Tl3BO3 (P63/m): theory against experiment

Lattice constant c: lab: 3.775 Å (diffraction) | calculated: DFT-r2SCAN 3.732 Å
Lattice constant a: lab: 9.275 Å (diffraction) | calculated: DFT-r2SCAN 9.319 Å
Volume: lab: 20.09 Å³/atom (diffraction) | calculated: DFT (LDA) 18.66 Å³/atom; DFT-HSE06 20.74 Å³/atom; DFT-r2SCAN 20.07 Å³/atom; MACE-MPA-0+D3(BJ) (machine-learned potential) 20.72 Å³/atom; HSEsol 19.35 Å³/atom; optB86b-vdW 19.99 Å³/atom; DFT-PBEsol 19.47 Å³/atom; DFT-PBE 21.48 Å³/atom; r²SCAN+rVV10 19.3 Å³/atom